Task: estimate the TPSS result for AlN (aluminum nitride) (remark: doubtful: it includes the strain energy of another functional's geometry).
Answer: formation energy per atom -1.49 eV/atom
Measurements on it find a formation enthalpy of -318 kJ/mol (298 K, Kubaschewski thermochemical tables).

Q: What does PBEsol give for a (0001) film of Si3N4 (about 7 Å thick)?
A: The ionization potential (IP) is 5.82 eV.

Task: estimate the PBE result for the Ga_C defect in NaYC₂O₆ [C2] (on 1 of 6 sublattice sites) (remark: doubtful).
Answer: ΔE_sub 2.63 eV

Task: estimate the optB86b-vdW result for the neutral Oᵢ defect in PbRu₃O₈ (lead ruthenium oxide) [Cmmm] (24-atom cell, chemical potentials of the pure elements) (remark: doubtful: it includes the strain energy of another functional's geometry).
Answer: ΔEf 1.06 eV